Formula  Space group  Case  experiment  Theory  Remark  Result
Pb4CdSTe4  No. 166  +2% axial strain in the [1-100] direction  -  DFT (r2SCAN)  -  strain energy 1.641 meV per atom; uniaxial stress (tension positive) 0.790 GPa
TaW2Ti2  No. 139  -  -  DFT-PBEsol  -  average DOS within approximately ±0.2 eV of the Fermi level 1.309 states/eV per atom; Voigt–Reuss–Hill shear modulus 49.29 GPa; isotropic Young's modulus in the Voigt–Reuss–Hill (VRH) scheme 135.9 GPa; C11 269.3 GPa; C12 173.1 GPa; C13 140.2 GPa
MoCu  No. 51  -  -  DFT-PBEsol  -  calculated bandgap energy 0.0 eV
CuAuZnGeS4  No. 82  -  -  OFR2  -  ΔH_f -0.4 eV/atom
Hf4CN3  No. 47  -  -  DFT-PBEsol  -  average DOS within approximately ±0.2 eV of the Fermi level 0.287 states/eV per atom; Voigt–Reuss–Hill shear modulus 180.8 GPa; isotropic Young's modulus in the Voigt–Reuss–Hill (VRH) scheme 444.8 GPa; Poisson's ratio (Hill) 0.230; polycrystalline P-wave velocity 6.132 km s⁻¹; S-wave velocity of the polycrystalline material 3.630 km s⁻¹
MnCoNi4  Pmm2  at 10 GPa  -  hybrid DFT (HSE06)  doubtful: the cell isn't fully relaxed  calculated bandgap energy 0.0 eV
chalcopyrite lithium gallium selenide  -  -  -  r²SCAN+D3(BJ)-ATM  -  ΔH_f -1.1 eV/atom
Sr2Ca2Mg2P2BiSb  No. 8  -  -  DFT (r2SCAN)  -  volume per atom 29 Å³ per atom
KBa2BiO5  Immm  -1% biaxial strain in the (010) plane  -  DFT (r2SCAN)  -  volume per atom 19 Å³ per atom
Au3Zn2Al  No. 65  pressure: 5 GPa  -  DFT (r2SCAN)  -  largest Au–ligand distance in the first coordination shell 3.212 Å; volume change -3.313 %
Ba3Ti2S7  No. 139  pressure: 1 GPa  -  DFT-PBEsol  -  average DOS within approximately ±0.4 eV of the Fermi level 0.261 states/eV per atom
TlAlO2  P63/mmc  -  -  DFT (LDA)  -  ΔH_f -2.2 eV/atom
Y2PdAg  No. 123  -2% biaxial strain parallel to (110)  -  DFT (r2SCAN)  -  ε_⊥ (normal to the (110) plane) 2.077 %
RbSnSb  P3m1  -  -  M06-SX  -  calculated E_g (direct) 0.531 eV
CdAu2Al  No. 123  -  -  DFT-PBEsol  -  room-temperature resistivity 11 micro-ohm cm
beta-tellurium trioxide  -  +1.5% axial strain in the [0001] direction  unstrained TeO3 (R-3c): a = 4.896, c = 13.022 Å (diffraction), density = 5.07 g/cm³  DFT (r2SCAN)  -  unit cell dimension a 4.904 Å; lattice parameter c 13.26 Å; mass density 6.337 g/cm³; average nearest-neighbor distance 1.917 Å; minimum distance from Te to its nearest neighbors 1.917 Å; largest Te–ligand distance in the first coordination shell 1.917 Å
Mg3ZnSeTe3  No. 8  +1.5% biaxial strain parallel to (100)  -  hybrid DFT (HSE06)  -  calculated bandgap energy 2.5 eV
gallium oxide  No. 12  -  Ga2O3 (beta (monoclinic), C2/m): highest zone-centre phonon = 766.2 cm⁻¹ (single crystal, Raman spectroscopy)  DFT (r2SCAN)  without LO-TO splitting  highest phonon wavenumber at q = 0 (without LO–TO splitting) 742 cm-1
Mn2SnSe4  P2/m  -  -  DFT (r2SCAN)  -  magnetic moment 0.0 Bohr magnetons per atom
arsenic trioxide  No. 159  pressure: 10 GPa  As2O3 (monoclinic, P21/c) at ambient pressure: band gap = 4.0 eV  HISS  -  calculated bandgap energy 4.0 eV
Sc2NbB6  No. 191  -  -  DFT (r2SCAN)  -  average DOS within approximately ±0.2 eV of the Fermi level 0.169 states/eV per atom
Y2PtP  No. 38  using the Ca2PtP cell parameters  -  DFT (r2SCAN)  -  average DOS within approximately ±0.2 eV of the Fermi level 0.429 states/eV per atom; mean Fermi speed 3.869 10⁵ m/s; Drude ħω_p (rms average over x, y and z) 2.925 eV; direction-averaged resistivity scaling figure of merit (ρ_0λ) 25.48 10⁻¹⁶ Ω m²
Hf2VRu  No. 123  -  -  DFT (LDA)  not the ground state; doubtful  volume per atom 16 Å³ per atom
V2ZrS5Te  No. 156  -  -  HSE06+D3(BJ)  -  calculated bandgap energy 0.0 eV
CaSO2  Aea2  -  -  DFT (LDA)  -  volume per atom 13 Å³ per atom
In5P3As2  I-4m2  -  -  DFT-PBEsol  -  elastic-constant Debye temperature T_D 269.0 K
Zr2ZnIn  No. 65  -  -  DFT-PBEsol  without LO-TO splitting  highest phonon wavenumber at q = 0 (without LO–TO splitting) 234 cm-1
strontium metaniobate  No. 12  -  -  hybrid DFT (HSE06)  -  Voigt–Reuss–Hill shear modulus 48.81 GPa; isotropic Young's modulus in the Voigt–Reuss–Hill (VRH) scheme 125.4 GPa; highest Γ-point phonon frequency of the simulation cell 882.4 cm-1; Poisson's ratio (Hill) 0.284; polycrystalline P-wave velocity 5.907 km s⁻¹; S-wave velocity of the polycrystalline material 3.243 km s⁻¹
BaAgBiSeS2  No. 6  -  -  DFT-PBEsol  -  conduction-band effective mass 0.33 m0
CdPb3Ga4O10  No. 1  -  -  DFT (r2SCAN)  without LO-TO splitting  highest phonon wavenumber at q = 0 (without LO–TO splitting) 739 cm-1
Y2ZnAl  No. 38  -  -  DFT-PBEsol  -  B_0 63 GPa
CdHg4Zn3Te8  No. 156  -  -  DFT-PBEsol  -  lowest ω_opt(Γ) (< 0 if imaginary) 13.56 cm-1; isotropic average of the lattice thermal conductivity tensor at 300 K 1.209 W m-1 K-1; lattice thermal conductivity κ_⊥ (normal to c) at 300 K 1.348 W m-1 K-1; lattice contribution to the c-axis thermal conductivity at 300 K 0.931 W m-1 K-1; orientation-averaged phonon thermal conductivity at 300 K for isotopically pure material 1.224 W m-1 K-1